Simulation summary

Crystal, Space group, Case, lab value, Functional, Result
ScAu2In, "Fm-3m, cubic", -, volume = 18.73 Å³/atom (diffraction), DFT (r2SCAN), volume 19.1 Å³/atom
Na2W2O7, "Cmce, orthorhombic", F incorporated on the O sublattice, -, the study of a defect in HSE06 (on r2SCAN's structures), "impurity donor depth below the bottom of the conduction band with the HSE06 hybrid functional 1.93 eV; EA − E_VBM of the defect (HSE06) 4.95 eV; min(ET − EV, EC − ET) for the deepest defect level in HSE06 1.93 eV"
LaAsTe, "P4/nmm, tetragonal", -, -, r2SCAN+rVV10, enthalpy of formation -1.43 eV/atom
La2FeIr3, "R-3m, rhombohedral", -, -, DFT (r2SCAN), Wulff-shape surface energy Σγ_hkl A_hkl/ΣA_hkl 1.51 J/m²; proportion of the equilibrium particle surface occupied by the dominant facet type 22 %; flatness of the Wulff construction 1.01; elongation of the equilibrium crystal shape 1; ECS sphericity 0.97; energy of formation of a 5 nm nanocrystal -0.419 eV/atom